Computed values

Experiment gives Pd2OCl2 (I41/amd) a = 6.313, c = 9.872 Å (cell quoted from ICSD 61333). DFT-r2SCAN predicts that tetragonal Pd₂OCl₂ (I4₁/amd, no. 141) has a lattice constant a of 6.368 Å, a c-axis lattice parameter of 9.885 Å, a ρ_calc of 4.967 g/cm³, an average distance from each atom to its closest neighbor of 2.144 Å and an average distance from Pd to its 2 nearest neighbors of 2.015 Å. As measured, In2S3 (I41/amd) has a band gap of 2.1 eV. DFT-r2SCAN predicts that In2S3 (Cc) has a calculated energy gap of 2.10 eV. When SrTiO3 (perovskite, Pm-3m) is measured, the electron affinity is 4.1 eV. DFT-r2SCAN gives rhombohedral SrTiO₃(11-20) (R-3, no. 148) (5.4 Å film) an electron affinity of 2.14 eV. r2SCAN+D3(BJ) gives a sheet of MgPbBr4 (P2/m) (2 layers) a hole eff. mass (directional harmonic avg.) of 0.818 m_e. HISS gives the (10-10) surface of Cs3F2Cl (P-3m1) (7.6 Å film) a valence band maximum below the vacuum level of 7.23 eV. DFT-HSE06 predicts that tetragonal La₄YGa₅(101) (P4/mmm, no. 123) (10.8 Å film) has a workfunction of 3.20 eV. DFT-HSE06 predicts that orthorhombic Cr₄Ni(010) (Fmmm, no. 69) (7.7 Å film) (remark: doubtful: it includes the strain energy of another functional's geometry) has a surface energy of 3.32 J/m2. DFT-r2SCAN predicts that Ge replacing C (site 6 of 6) in trigonal Ta₂NbSi₃C₆ (P3m1, no. 156) (1 in 24) has an energy of substitution of 3.01 eV. PBEsol+DMFT gives Mg replacing Zn in tetragonal TiAu₃Zn₂ (P4/mmm, no. 123) (1 in 8) a largest long-lived d-shell local moment in the paramagnetic state of 0.599 Bohr magnetons and a maximum instantaneous local moment of a d shell of 1.749 Bohr magnetons. DFT-PBEsol gives monoclinic FeAuSb₄(010) (P2₁/c, no. 14) (6.4 Å film) a workfunction of 4.63 eV. DFT-HSE06 gives orthorhombic KNOF₂(100) (Pnma, no. 62) (10.3 Å film) a valence band maximum below the vacuum level of 7.90 eV. DFT-PBEsol gives monoclinic SrBiBS₄(110) (C2/m, no. 12) (11.2 Å film) a calculated energy gap of 1.87 eV.